Computed values

With PBE+D2, we obtain for ordered Ge₀.₂₅Si₀.₇₅ (R3m) a theoretical energy band gap of 0.56 eV.
Calculations on ordered Al₀.₅In₀.₅As (P4/mmm) with SCAN yield a theoretical energy band gap of 0.00 eV.
Calculations on HfSnS2Se2 (P3m1) with PBE0@PBE yield a theoretical energy band gap of 2.03 eV.
With r2SCAN meta-GGA, we obtain for ordered W₀.₅Mo₀.₅Ge₀.₅Si₁.₅ (Amm2) (uniaxial [010] strain of -2.25%) a theoretical energy band gap of 0.00 eV.
With HSE06@PBE, we obtain for TaNbO₅ (C2/m) (uniaxial [010] strain of -1.2%) a theoretical energy band gap of 3.93 eV.
With HSE06@PBE, we obtain for KCl a theoretical energy band gap of 6.55 eV. Measurements on it find a band gap of 8.7 eV.
Calculations on ordered In₀.₂₅Ga₀.₇₅Te (P3m1) with PBE0 yield a theoretical energy band gap of 1.46 eV.
Calculations on a sheet of H2ZnO2 with HSE06 hybrid DFT yield a theoretical energy band gap of 3.89 eV.
With HSE06 hybrid DFT, we obtain for CrVO4 (Cmmm) (started as P2/m) a theoretical energy band gap of 0.00 eV. In the lab, CrVO4 (phase II) shows a band gap of 2.6 eV.
With GW (G0W0@PBE), we obtain for ordered W₀.₅Mo₀.₅S₂ (P-6m2) (uniaxial [1-100] strain of +2%) a theoretical energy band gap of 1.27 eV. Experiment gives unstrained W0.5Mo0.5S2 (alloy, P63/mmc) a band gap of 1.4 eV (photoluminescence at ambient conditions).
Calculations on HfSnO₄ (Cmmm) (+2.4% equibiaxial strain in (001)) with LAK yield a theoretical energy band gap of 3.15 eV.
With PBE+D4, we obtain for Ba₄P₂FCl (C2/m) (+1% equibiaxial strain in (010)) a theoretical energy band gap of 1.35 eV.
Calculations on SrAl₂ZrO₆ (Imm2) (at p = 3 GPa) with GLLB-SC yield a theoretical energy band gap of 6.31 eV.
Calculations on RbNiCl3 (P63/mmc) (-2.25% biaxial strain in the (0001) plane) with DFT (PBE) yield a theoretical energy band gap of 1.12 eV.
With r²SCANh, we obtain for HgZn2Sn3P6 (P-4m2) a theoretical energy band gap of 0.81 eV.
Calculations on NaCl-type SrS (at p = 1.5 GPa) with HSE06@PBE yield a theoretical energy band gap of 3.50 eV. When SrS (rock salt, Fm-3m) at ambient pressure is measured, the band gap is 4.3 eV (indirect).
Calculations on CdIn₂Se₄ (P-42m) (-0.5% equibiaxial strain in (001)) with mBJ yield a theoretical energy band gap of 1.88 eV. In experiments on unstrained CdIn2Se4 (α, P-42m), the band gap is 1.55 eV (indirect, photoconductivity).
With HSE06@PBE, we obtain for hexagonal Ge₂Sb₂Te₅ (uniaxial [11-20] strain of -1%) a theoretical energy band gap of 0.40 eV. Experiment gives unstrained Ge2Sb2Te5 (hexagonal, P-3m1) an optical gap of 0.5 eV.
Calculations on ordered Ru₃Ge₀.₅Si₀.₅ (R-3m) with DFT (PBEsol) yield a theoretical energy band gap of 0.00 eV.
Calculations on Lu₃InS₄ (Pm-3m) with DFT (PBE) yield a theoretical energy band gap of 0.00 eV.
Calculations on GeSb₂S₄ (R3m) with GW (G0W0@PBEsol) (remark: doubtful: the step to a band edge, which was taken from another method's bands, may not hold here) yield a theoretical energy band gap of 0.27 eV.
With B3LYP, we obtain for cubic Ag₂O (-0.8% equibiaxial strain in (001)) a theoretical energy band gap of 1.56 eV. In the lab, unstrained Ag2O (Pn-3m) shows a band gap of 1.2 eV.
With DFT (PBEsol), we obtain for Mn₂CoNiP₂ (Pmn2₁) (+4.5% equibiaxial strain in (001)) a theoretical energy band gap of 0.00 eV.
Calculations on ZrGeO₄ (R-3m) (+3.6% shear, axes [1-100] and [0001]) with HSE06@PBE yield a theoretical energy band gap of 6.25 eV.
With PBE0, we obtain for ZrSnSe₄ (P-3m1) (-2% equibiaxial strain in (0001)) a theoretical energy band gap of 1.41 eV.
Calculations on ordered Sn₀.₅Ge₀.₂₅Si₀.₂₅O₂ (Cmmm) (uniaxial [001] strain of +2.4%, laterally clamped) with DFT (PBEsol) yield a theoretical energy band gap of 1.06 eV.
Calculations on ordered Mg₀.₅Zn₀.₅O (P3m1) with HSE06@PBE yield a theoretical energy band gap of 3.59 eV. When Mg0.5Zn0.5O (alloy) is measured, the band gap is 4.5 eV (film, metastable solid solution).
Calculations on In₂Ga₃AlN₆ (P3m1) with PBE0 yield a theoretical energy band gap of 2.86 eV.
With B3LYP, we obtain for ZrGe₃O₈ (Cmmm) a theoretical energy band gap of 4.01 eV.
With DFT (PBE), we obtain for Ti₃VC₂N₂ (R-3m) (uniaxial [0001] strain of -1.6%) a theoretical energy band gap of 0.00 eV.
Calculations on HgCd3Zn3Se7 (R3m) with DFT (PBEsol) (remark: doubtful: the gap is so narrow that the bands may be crossed or inverted) yield a theoretical energy band gap of 0.10 eV.
Calculations on an atomically thin sheet of WS₂ (uniaxial strain of +1.5% in the sheet plane, transverse to the shortest primitive vector, no Poisson relaxation) with DFT (PBEsol) yield a theoretical energy band gap of 0.00 eV.